trigonal Ge₂Sb₂Te₅, uniaxially strained by +1% along [11̄00], zero transverse strain by rev-vdW-DF2 -> elastic strain energy 0.743 meV atom⁻¹, longitudinal stress in uniaxial tension (+) or compression (−) 0.815 GPa
O₆Pb₂TiZr (Fm3̄m, cubic), under an applied pressure of 2.5 GPa by r2SCAN -> enthalpy relative to the P4/mmm phase -22.80 meV atom⁻¹
Al₃GaIn₂N₆ (P3m1, trigonal), under an applied pressure of 5 GPa by PBEsol+D3(BJ) -> electron effective mass 0.18 m0
CuPt-ordered As₂GaIn by r2SCAN (remark: doubtful: the gap is so narrow that the bands may be crossed or inverted) -> computed minimum direct band gap 0.126 eV [lab value: Ga0.5In0.5As (alloy, F-43m): band gap 0.81 eV]
W3Mo2 (Fmmm), -2.4% biaxial strain in the (100) plane by EAM (force field) -> volume per atom 15.4 A^3/atom
Ge₆PbSn (Pm, monoclinic) by PBE -> minimum distance from Pb to its nearest neighbors 2.699 Å, longest Pb–neighbour distance in the first coordination sphere 2.752 Å
Mo₃ReS₅Se₃ (P3m1, trigonal), biaxial ε∥ = +1.6%, (0001) plane by optB88-vdW -> DOS within ~0.4 eV of EF 0.249 states/eV per atom, spin polarisation near the Fermi level 8.07 %, maximum local spin moment 0.220 Bohr magnetons
zinc-blende AlP (F4̄3m, cubic), ε_[110] = +2.4%, uniaxial by LDA (remark: doubtful: the result may have an error that comes from the set-up or the analysis) -> electron effective mass 0.34 m0
TaCu (P-6m2) by EAM (force field) -> minimum optical phonon frequency ω_min at the Γ point (imaginary modes negative) 74.54 cm⁻¹
AlAs₂Ga (Cm, monoclinic), Cm site ordering by PBE -> E_form -0.41 eV atom⁻¹
MgO₂Sn (P4mm, tetragonal) by PBE0@PBE -> computed electronic band gap 3.14 eV
NbO₅Ta (Pm, monoclinic) by PBEsol (remark: doubtful) -> mh* (harmonic average over directions) 2.107 m0
CoNiRu₂ (P3m1, trigonal), fixed Ru₂IrNi cell by PBEsol -> DOS within ~0.2 eV of EF 1.294 states/eV per atom, spin polarisation near the Fermi level -26.07 %, maximum local spin moment 1.698 Bohr magnetons
Br₃Cl₃Cs₂Pb₂ (P4̄m2, tetragonal) by r2SCAN -> computed minimum direct band gap 2.090 eV [lab value: CsPbBr1.5Cl1.5 (alloy, Pnma): band gap 2.72 eV]
NiPtRu₂ (P6̄m2, hexagonal) by PBEsol -> DOS within ~0.2 eV of EF 1.248 states/eV per atom, orientationally averaged unscreened plasma frequency 5.863 eV, ωp (basal plane) 6.217 eV, bare c-axis plasma frequency ωp,c 5.082 eV, ρ × λ (directional average) 6.494 10⁻¹⁶ Ω m², bulk resistivity × MFP, basal plane 6.062 10⁻¹⁶ Ω m²
H₆K₂Pt (Fm3̄m, cubic) by PBEsol -> polycrystalline shear modulus in the Voigt-Reuss-Hill approximation 9.53 GPa, polycrystalline Young's modulus (Hill) 24.35 GPa, elastic stiffness coefficient c11 30.33 GPa, elastic stiffness coefficient c12 12.15 GPa, elastic stiffness coefficient c44 9.84 GPa